Crystal	Symmetry	Case	Functional	Remark	Maximum zone-center phonon frequency (no LO-TO splitting) [1/cm]	expt.
ringwoodite (Mg2SiO4)	-	+1.8% shear strain between [001] and [110]	rigid-ion Morse (force field)	without LO-TO splitting	882	unstrained Mg2SiO4 (spinel, Fd-3m): highest zone-centre phonon = 837 cm⁻¹ (powder, micro-Raman)
CaYbMg4Bi4	C2/m	-	SevenNet-0 (machine-learned potential)	without LO-TO splitting	219	-
wurtzite CdTe	-	-	Stillinger-Weber (force field)	without LO-TO splitting	204	CdTe (F-43m): highest zone-centre phonon = 141 cm⁻¹ (Raman scattering)
C3 Ge2 Zn2	R3m, #160	-	SevenNet-l3i5 (machine-learned potential)	without LO-TO splitting	615	-
cubic WO3	-	-3% uniaxial strain along [110]	PET-OMAD-S (machine-learned potential)	without LO-TO splitting	634	-
MgZn4S5	R3m	-	PET-OMat-S (machine-learned potential)	without LO-TO splitting	386	-
Al1 O3 Sc1	C2/m, #12	-	rigid-ion Morse (force field)	without LO-TO splitting	867	-
Al2 P1 Sb1	P3m1, #156	-	PBE+D4	without LO-TO splitting	421	-
Al2 As1 Sb1	R3m, #160	+1.6% biaxial strain in the (10-10) plane	GGA-PBEsol	without LO-TO splitting	344	-
PtNi3Ge2Si2	Pm	-	MACE-MPA-0 (machine-learned potential)	without LO-TO splitting	347	-
Ge1 Mg2 O6 Zr1	R3, #146	-	MACE-MPA-0 (machine-learned potential)	without LO-TO splitting	657	-
Pt1 S4 Sn1	P-3m1, #164	-	rev-vdW-DF2	without LO-TO splitting	338	-